First-principles data

With rVV10, we obtain for ordered W$_{0.25}$Mo$_{0.75}$Te$_2$ (Imm2) an average volume per atom of 26.6 Å³ per atom.
Calculations on GaB$_3$N$_2$P$_2$ (Imm2) ((010) plane strained biaxially by +0.8%) with MACE-MPA-0+D3(BJ) (machine-learned potential) (remark: doubtful: it relaxed to a cell whose proportions differ from the given one's by over 8%) yield an average volume per atom of 14.0 Å³ per atom.
With r2SCAN+D3(BJ), we obtain for MgSn$_5$O$_6$ (Cm) (at 10 GPa) an average volume per atom of 14.4 Å³ per atom.
With DFT (PBE), we obtain for ordered CdS$_{0.5}$Se$_{0.5}$ (R$\bar{3}$m) an average volume per atom of 22.6 Å³ per atom.
With PET-OMAD-S (machine-learned potential), we obtain for CrN (chromium mononitride) (P$\bar{6}$m2) ((11$\bar{2}$0) plane strained biaxially by +1.2%) an average volume per atom of 7.9 Å³ per atom. As measured, unstrained CrN (Fm-3m) has a volume of 8.92 Å³/atom (diffraction).
With DFT (PBE), we obtain for SmPdGa3 (I-4m2) an average volume per atom of 19.8 Å³ per atom.
With MACE-MPA-0+D3(BJ) (machine-learned potential), we obtain for cubic CsO$_4$Cl an average volume per atom of 21.0 Å³ per atom. In experiments on it, the volume is 21.01 Å³/atom (diffraction).
With DFT (PBEsol), we obtain for PdNi$_3$Ge$_2$Si$_2$ (Pm) (at 10 GPa) an average volume per atom of 12.5 Å³ per atom.
With vdW-DF-C09, we obtain for La$_4$Bi$_3$ (I$\bar{4}$3d) an average volume per atom of 33.4 Å³ per atom.
With PET-MAD-S 1.6 (machine-learned potential), we obtain for PbBe2Ge2 (P4/nmm) an average volume per atom of 16.7 Å³ per atom.
Calculations on Sr$_3$ZrTi$_2$O$_9$ (P4/mmm) ((001) plane strained biaxially by +1.5%) with PET-OMAD-S (machine-learned potential) yield an average volume per atom of 12.9 Å³ per atom.
With DFT (PBE), we obtain for Ga2AlPAs2 (Imm2) an average volume per atom of 22.9 Å³ per atom.